Calculated properties

Calculations on Sb2GeS in I-42d with r²SCAN (remark: without LO-TO splitting) yield an ω_max(Γ) of 186 cm^-1.
With MACE-MPA-0 (machine-learned potential), we obtain for Sc2GeTe in P63/mmc (+3.6% uniaxial strain along [11-20]) (remark: without LO-TO splitting) an ω_max(Γ) of 243 cm^-1.
With PBEsol, we obtain for TiGeO4 in Cmmm a softest optical mode frequency at q = 0 (negative if unstable) of 118.7 cm^-1, an average lattice thermal conductivity at 300 K of 19.45 W/(m K) and a mean phonon thermal conductivity κph at 300 K, excluding phonon-isotope scattering of 19.78 W/(m K).
Calculations on LaCoGa3 in I4mm with LDA yield a heat of formation of -0.51 eV/atom.
With r²SCAN+D3(BJ), we obtain for Mo4Se5STe2 in P1 a volumetric mass density of 6.875 g cm⁻³, an average nearest-neighbor distance of 2.516 angstrom, a lattice parameter along the a axis of 6.683 angstrom, a unit-cell parameter b of 6.683 angstrom, a c of 6.933 angstrom and a Mo-site bond length averaged over the 6 nearest neighbours of 2.559 angstrom.
Calculations on GeSiC2 in P-6m2 (at 3 GPa) with HSE06+D3(BJ) yield a theoretical minimum vertical band gap of 2.299 eV.
With PET-MAD-S 1.6 (machine-learned potential), we obtain for Hg3Cd3SeTe5 in P3m1 an elastic stiffness constant C44 of 9.53 GPa, a Poisson's ratio (Hill) of 0.361, an aggregate compressional wave velocity VP of 2.883 km s⁻¹, a transverse acoustic velocity vT in polycrystalline form of 1.344 km s⁻¹ and a Debye temperature from elastic constants of 138.6 K.
Calculations on CsK4CuO2Se in P4/mmm (+0.75% uniaxial deformation along [001]) with MACE-MPA-0 (machine-learned potential) yield an E_strain of 0.259 meV per atom and a uniaxial stress σ (positive in tension) of 0.361 GPa.
Calculations on NbPd4 in I4/m with MACE-MPA-0 (machine-learned potential) yield a heat of formation of -0.37 eV/atom.
With PBEsol+D3, we obtain for CaAs2S4 in R-3m a CBM effective mass of 0.23 mₑ.
Calculations on CdPb4SSe4 in I-4m2 with PBEsol yield a theoretical band-gap energy of 0.49 eV.
With PET-OMat-S (machine-learned potential), we obtain for ordered Sr0.5Ca0.5O in I4_1/amd a softest optical mode frequency at q = 0 (negative if unstable) of 139.0 cm^-1, an average lattice thermal conductivity at 300 K of 5.324 W/(m K), a phonon thermal conductivity κph in the plane normal to c at 300 K of 5.210 W/(m K), a κph ∥ c at 300 K of 5.550 W/(m K) and a mean phonon thermal conductivity κph at 300 K, excluding phonon-isotope scattering of 5.333 W/(m K).
Calculations on C49-TiSi2 with LDA yield a density of states within about 0.2 eV of the Fermi energy of 0.267 states/eV per atom.
Calculations on ZrS2 in P63mc (-4.5% biaxial strain in the (0001) plane) with rev-vdW-DF2 yield a theoretical band-gap energy of 0.43 eV. Experiment gives unstrained ZrS2 (phase not stated) a band gap of 1.68 eV (single crystal, 298 K, indirect, E perpendicular to c, optical transmission).
With PET-OMat-S (machine-learned potential), we obtain for TaNiAs in P63/mmc a softest optical mode frequency at q = 0 (negative if unstable) of 68.53 cm^-1.
Calculations on CoPt2Sn in P4/mmm with HSE06 (remark: not the ground state) yield a V/N of 15.6 Å^3/atom.
With LDA, we obtain for BaNbSbO6 in Cm a CBM effective mass of 0.72 mₑ.
Calculations on NiTiAl2 in P3m1 with optB88-vdW yield a heat of formation of -0.20 eV/atom.
With PBEsol, we obtain for cubic perovskite BaNbO3 in Pm-3m a V/N of 13.5 Å^3/atom. When BaNbO3 (Pm-3m) is measured, the volume is 13.18 Å³/atom (diffraction).
Calculations on Y2Mn2CSi2 in C2/m (at 1.5 GPa) with optB88-vdW yield a magnetic moment per atom of 0.25 Bohr magnetons per atom.
Calculations on SnSi4C in Imm2 (at 4 GPa) with PBEsol yield a V/N of 17.6 Å^3/atom.
Calculations on Ba2SrV2O8 in R-3m with revTPSS yield a V/N of 15.5 Å^3/atom.
Calculations on ordered LaHg0.75Zn0.25 in P4/mmm (pressurized to 8 GPa) with LDA yield a theoretical band-gap energy of 0.00 eV.
With PET-OMat-S (machine-learned potential), we obtain for GaAl2As2Sb in I-4m2 (+2.25% uniaxial deformation along [100]) an E_strain of 3.547 meV per atom and a uniaxial stress σ (positive in tension) of 1.937 GPa.
Calculations on periclase (MgO) (+2% uniaxial deformation along [001]) with LAK yield an E_strain of 2.675 meV per atom and a uniaxial stress σ (positive in tension) of 4.728 GPa.
With rVV10, we obtain for Hf2ZrRh in P4/mmm (-0.8% uniaxial deformation along [110]) a density of states within about 0.2 eV of the Fermi energy of 0.982 states/eV per atom, an average Fermi velocity of 3.338 10⁵ m/s, an E_strain of 0.522 meV per atom and a uniaxial stress σ (positive in tension) of -0.999 GPa.
With HSE06, we obtain for Pt8Ag in I4/mmm a V/N of 15.3 Å^3/atom.
With r²SCAN, we obtain for RuCoAl in Cmcm (-1.6% isotropic strain within the (001) plane) a magnetic moment per atom of 0.87 Bohr magnetons per atom.
Calculations on alpha-BeO with LDA yield a theoretical minimum vertical band gap of 7.729 eV. When it is measured, the band gap is 10.6 eV (wurtzite).
With HSE06, we obtain for ordered Hg0.75Zn0.25S in P-43m a theoretical minimum vertical band gap of 1.038 eV.
With r²SCAN, we obtain for SrCaAu2Zn in Imm2 (+2% uniaxial strain along [001]) a d_max from Sr to its first coordination shell of 3.923 angstrom and a mean strain normal to the load axis of -0.486 %.
Calculations on W4AlGe in I422 (in the Ta4AlGe lattice) with PET-OMAD-S (machine-learned potential) (remark: without LO-TO splitting) yield an ω_max(Γ) of 415 cm^-1.